DFT results

hexagonal Au2Pd3Sr [P6/mmm] / PET-OMat-S (machine-learned potential) / E_f: -0.50 eV/atom
tetragonal Ge3Mo5 [I4/mcm], pressure: 4 GPa / PET-OMat-S (machine-learned potential) / atomic volume: 15.0 Å³ per atom
TaV2MoO6 [R3] / r²SCAN (remark: doubtful: the cells may differ in a second way, such as a distortion that only some of them made, so their differences needn't come from the stated change) / net magnetization: 0.49 μ_B/atom
rhombohedral Ru7W6 [R-3m] / PBEsol / B0: 328 GPa
Ta6AlGa [P-4m2] / r²SCAN / crystallographic density Dx: 14.18 g/cm³ / ⟨dNN⟩: 2.657 Å / unit-cell edge length a: 5.173 Å / lattice constant c: 10.35 Å / Ta-site bond distance averaged over the first neighbor shell: 3.001 Å
hexagonal FeS [P63/mmc] / r²SCAN+rVV10 (remark: doubtful: a missing or small moment may come from starting with too little spin, or none) / atomic volume: 12.1 Å³ per atom; vs experiment: FeS (P-62c): volume 15.10 Å³/atom (diffraction)
orthorhombic Co2Pt [Cmcm], spin-parallel state / r²SCAN / calculated bandgap: 0.00 eV
triclinic C4H6N4O3S2 [P-1], pressure: 2 GPa / HSE06+D3 / conduction-band effective mass: 2.37 m_0